Computed values

DFT-PBEsol gives MgRh4CoGa2 in P4/mmm (+2.4% shear strain between [001] and [110]) an average nearest-neighbor distance ⟨d_NN⟩ of 2.558 Å, a shortest bond length from Rh to its first coordination sphere of 2.543 Å and a maximum first-shell bond length around rhodium of 3.107 Å.

DFT (r2SCAN) gives fluorite-type PtSn2 in Fm-3m (+1.5% biaxial strain in the (111) plane) a mean atomic volume of 23.0 Å³/atom. Measurements on unstrained PtSn2 (Fm-3m) find a volume of 22.25 Å³/atom (diffraction).

DFT-PBEsol predicts that orthorhombic NiAuIn in Imma (under uniaxial strain of -0.8% in the [010] direction) has a mean atomic volume of 17.9 Å³/atom.

EAM (force field) predicts that L12 Cu3Ag in Pm-3m has a shear modulus (VRH average) of 20.07 GPa, a Young's modulus (Voigt–Reuss–Hill average) of 56.66 GPa, an elastic stiffness c11 of 116.1 GPa, an elastic stiffness c12 of 102.9 GPa, an elastic stiffness c44 of 40.37 GPa and a ν_VRH of 0.412.

DFT (r2SCAN) predicts that orthorhombic Pb2MgSbP in Cmc21 has a mean atomic volume of 28.6 Å³/atom.

HSE06+D3 gives monoclinic SiH2Br2 in C2/c (at a pressure of 4 GPa) a maximum first-shell bond length around bromine of 2.211 Å and a volume change of -29.32 %.

PBEsol+SOC gives MnFe in Pmma an electronic DOS in a window of about ±0.2 eV centered on the Fermi energy of 1.181 states/eV per atom.

hybrid DFT (HSE06) predicts that tetragonal Y2Ni4AlGe3 in P-4m2 (under uniaxial strain of -1.5% in the [100] direction) has an electronic DOS in a window of about ±0.2 eV centered on the Fermi energy of 0.441 states/eV per atom, a strain energy per atom of 0.899 meV per atom and a σ_uniaxial (tensile > 0) of -0.954 GPa.

CHGNet 0.3.0+D3(BJ) (machine-learned potential) predicts that monoclinic ordered W0.5Mo0.5S0.5Te1.25Se0.25 in Cm ((001)-plane biaxial strain: -1.5%) has a strain energy per atom of 3.704 meV per atom and a mean in-plane stress (negative in compression) of -1.855 GPa.

DFT (LDA) predicts that Ru ((0001)-plane biaxial strain: +1.6%, cell clamped out of plane) has an electronic DOS in a window of about ±0.2 eV centered on the Fermi energy of 0.784 states/eV per atom, an average electron speed at the Fermi level of 6.932 10⁵ m/s, a strain energy per atom of 16.98 meV per atom and a mean in-plane stress (negative in compression) of 12.49 GPa.

DFT (LDA) predicts that NiSnPd3Al in P-6m2 has a computed band gap of 0.00 eV.

r2SCAN+rVV10 gives monoclinic V10Os in C2/m a mean atomic volume of 13.1 Å³/atom.

DFT-PBEsol predicts that rhombohedral Ag3SeO3F3 in R3 has a formation energy from the elements of -0.73 eV per atom.

DFT-PBEsol gives Be3Cd3SeTe5 in P3m1 an elastic stiffness c13 of 30.75 GPa, an elastic stiffness c33 of 114.6 GPa, an elastic stiffness c44 of 16.95 GPa, a ν_VRH of 0.311, a polycrystalline longitudinal elastic wave velocity v_l of 3.744 km s⁻¹ and a transverse elastic wave velocity in the polycrystal of 1.960 km s⁻¹.

DFT (r2SCAN) predicts that Cs3NbO4 in Imm2 has a mean atomic volume of 26.2 Å³/atom.

DFT (r2SCAN) gives tetragonal ordered RbLiSe0.5Te0.5 in P4mm an electron band mass of 0.28 m_e.